Calculated properties

* Sr2Au3Bi in Fmmm, Au_i^×, cell size N_atoms = 36: HSE03 density of states within about 0.4 eV of the Fermi level 0.259 states/eV per atom
* NbPd2 in Fmmm: GGA-PBEsol (remark: doubtful: it relaxed to a cell whose proportions differ from the given one's by over 8%) density of states within about 0.4 eV of the Fermi level 0.670 states/eV per atom, elastic constant C11 232.4 GPa, elastic constant C12 246.3 GPa, elastic constant C13 156.9 GPa, elastic constant C33 374.2 GPa, elastic constant C44 84.27 GPa
* CaLaPdAg in Pm: PET-OMat-S (machine-learned potential) volume 26 Å³/atom
* K3BP2 in C2/c, (110) slab, 6.2 Å slab: r²SCAN+D3(BJ) ionization potential 3.0 eV
* Hf2ZrNbN4 in I-4m2, (100) slab, 9.0 Å slab: r²SCAN density of states within about 0.2 eV of the Fermi level 0.316 states/eV per atom
* fluorite-type PtSn2 in Fm-3m, Au substituting for Sn, 1 in 16: TM density of states within about 0.4 eV of the Fermi level 0.352 states/eV per atom
* AlYO3 in C2/m: SevenNet-0 (machine-learned potential) volume 13 Å³/atom [observed: AlYO3 (P63/mmc): volume = 12.34 Å³/atom (diffraction)]
* MnFeB2 in I41md: SCAN+rVV10 magnetic moment 1.0 μB/atom [observed: MnFeB2 (alloy, Pnma): saturation moment per atom = 0.6816 μB (magnetometry)]
* HfSTe in P2/m, 2D sheet, 4L: r²SCAN+D3(BJ) (remark: doubtful) work function 5.0 eV
* 1T-NbS2, C_S, dopant: C, 12.5%: vdW-DF3-opt2 density of states within about 0.4 eV of the Fermi level 0.371 states/eV per atom
* TiRhGe in P63/mmc: GGA-PBEsol density of states within about 0.2 eV of the Fermi level 0.628 states/eV per atom
* Ca3LaAl8 in R3m, V_Al^× (site 2 of 4), 48-atom supercell, referenced to the pure elements: vdW-DF-cx (remark: doubtful: it includes the strain energy of another functional's geometry) formation energy 1.6 eV